Calculated properties

Task: estimate the optB88-vdW result for rhombohedral Ga2Al3PN4 [R3m, no. 160].
Answer: mean density of states in a window of roughly ±0.2 eV centred on E_F 0.081 states/eV per atom

Q: What does HSE12s give for SrPt2 [Fd-3m]?
A: The mean density of states in a window of roughly ±0.2 eV centred on E_F is 0.509 states/eV per atom.

Task: estimate the rVV10 result for rhombohedral PbBrI [R-3m, no. 166] ((0001)-plane biaxial strain: +2%, cell clamped out of plane).
Answer: min. optical phonon freq. at Γ (imag. as negative) 16.39 cm^-1

Q: What does r2SCAN give for hexagonal Pd2Si3 [P6_3/mmc, no. 194] (uniaxial ε_[0001] = +2.4%, ε_⊥ = 0)?
A: The mean density of states in a window of roughly ±0.2 eV centred on E_F is 0.269 states/eV per atom, the E_strain is 6.447 meV/atom and the axial stress under uniaxial loading (tensile positive) is 5.181 GPa.

Task: estimate the HSE06 result for TaVCN [P63mc] (remark: without LO-TO splitting).
Answer: highest-frequency Γ mode without LO–TO splitting 738 cm^-1

Task: estimate the MS2 result for hexagonal LuSc3N4 [P-6m2, no. 187].
Answer: formation enthalpy -1.86 eV atom⁻¹

As measured, CaSnO3 (Pm-3m) has a volume of 10.97 Å³/atom (diffraction).
Task: estimate the r2SCAN result for orthorhombic calcium stannate (CaSnO3) [Imma, no. 74].
Answer: volume 12.5 Å³ per atom

Experimentally, unstrained HfS2 (P-3m1) has a band gap of 1.7 eV.
Q: What does HSE06 give for tetragonal hafnium disulfide (HfS2) [I4/m, no. 87] (lattice fixed to that of TiS2)?
A: The calculated E_gap is 1.15 eV.

Q: What does r2SCAN0 give for monoclinic Fr2Au6Se3S [Cm, no. 8] (remark: doubtful: it includes the strain energy of another functional's geometry)?
A: The ΔH_mix relative to FrAu3Se2 (P-3m1) and FrAu3S2 (P-3m1) is 1.113 meV/atom.

Task: estimate the r2SCAN result for tetragonal Li4SrN2 [I4_1/amd, no. 141].
Answer: hole effective mass (harmonic mean over directions) 4.131 m0

Q: What does PBEsol+DMFT give for orthorhombic MnAu2 [Immm, no. 71]?
A: The largest long-lived d-shell local moment in the paramagnetic state is 3.901 μB and the largest instantaneous d-shell magnetic moment is 3.988 μB.

Q: What does r2SCAN give for WMoRu4Ir2 [Amm2]?
A: The volume is 14.1 Å³ per atom.

Task: estimate the HSE06 result for monoclinic La2LuScO6 [P2_1/c, no. 14].
Answer: mean Lu–neighbor distance (6 nearest neighbors) 2.209 Å and mean Sc–neighbor distance (6 nearest neighbors) 2.117 Å

Q: What does PBEsol give for monoclinic lithium platinate (Li2PtO3) [C2/m, no. 12] (+0.75% [100] uniaxial strain)?
A: The static ε_r is 20.1.

Task: estimate the DD-RSH-CAM result for hexagonal RbBrF2 [P6_3/mmc, no. 194] ([0001], [1-100] shear strain component = +0.75%).
Answer: calculated E_gap 8.04 eV

Q: What does HSE12 give for rhombohedral Ca2LaN2 [R-3m, no. 166]?
A: The calculated E_gap is 0.00 eV.

Q: What does MACE-MPA-0 (machine-learned potential) give for orthorhombic FeCuB2 [Imm2, no. 44]?
A: The formation enthalpy is 0.16 eV atom⁻¹.

Q: What does HSE06 give for rhombohedral Pb5S4Se [R-3m, no. 166]?
A: The formation enthalpy is -0.58 eV atom⁻¹.

Q: What does r2SCAN give for monoclinic MgIn2S2Te2 [C2, no. 5]?
A: The ρ_calc is 4.401 g/cc, the average nearest-neighbor distance is 2.571 Å, the a-axis lattice constant is 8.425 Å, the lattice parameter b is 11.64 Å, the c is 6.003 Å and the β angle of the conventional unit cell is 132.7 degrees.

Task: estimate the PBEsol result for orthorhombic Ga2Al3N5 [Imm2, no. 44].
Answer: formation enthalpy -1.14 eV atom⁻¹

Task: estimate the r2SCAN result for tetragonal ZrIrGa5 [P4/mmm, no. 123].
Answer: formation enthalpy -0.52 eV atom⁻¹

Task: estimate the r2SCAN result for hexagonal Ti2V3CN4 [P-6m2, no. 187].
Answer: K_0 301 GPa

Q: What does WC give for tetragonal Rb2AuH5 [I4mm, no. 107] (biaxial ε_∥ = +1.2%, (001) plane)?
A: The E_strain is 0.467 meV/atom and the avg. in-plane stress (+ = tension) is 0.306 GPa.

When unstrained Ba2ScRuO6 (Fm-3m) is measured, the ordered moment is 2.04 μB (for Ru, 3 K, neutron powder diffraction).
Task: estimate the r2SCAN result for Ba2ScRuO6 [R-3m] (on the lattice of Ba2LaRuO6) (remark: doubtful: differences from other cells or methods may come from unequal k-meshes, smearings or other settings).
Answer: largest on-site spin moment 1.662 μB

Task: estimate the HSE06 result for CoNi2Al3 [P-3m1].
Answer: calculated E_gap 0.00 eV

Q: What does HSE06 give for tetragonal Sc2TeSe3 [P-4m2, no. 115]?
A: The mean density of states in a window of roughly ±0.2 eV centred on E_F is 0.181 states/eV per atom.

Task: estimate the WC result for monoclinic Rh3PtGa2 [P2/m, no. 10] (biaxial ε_∥ = +3%, (001) plane).
Answer: calculated E_gap 0.00 eV

Q: What does PET-OMat-S (machine-learned potential) give for orthorhombic ZrV3B4 [Pmm2, no. 25]?
A: The G_VRH is 168.1 GPa, the Hill-averaged Young's modulus is 404.1 GPa, the VRH Poisson's ratio is 0.202, the aggregate compressional wave velocity V_P is 8.795 km/s, the isotropic aggregate V_S is 5.377 km/s and the Debye temperature Θ_D from the average sound velocity is 813.6 K.

Task: estimate the N12 result for InAl3P3Bi [P3m1] (at 4.5 GPa).
Answer: calculated E_gap 0.00 eV

Q: What does Stillinger-Weber (force field) give for rhombohedral Zn5S3Te2 [R3m, no. 160]?
A: The G_VRH is 35.86 GPa, the Hill-averaged Young's modulus is 96.52 GPa, the elastic tensor component C11 is 188.5 GPa, the elastic tensor component C12 is 94.51 GPa, the elastic tensor component C13 is 68.37 GPa and the elastic tensor component C33 is 127.5 GPa.

Task: estimate the PBEsol result for hexagonal La2Ni3Ge [P-6m2, no. 187] (biaxial ε_∥ = -0.5%, (0001) plane).
Answer: min. optical phonon freq. at Γ (imag. as negative) 76.22 cm^-1

Task: estimate the PBEsol result for tetragonal ZrTi2NbN4 [P4/mmm, no. 123].
Answer: volume 10.3 Å³ per atom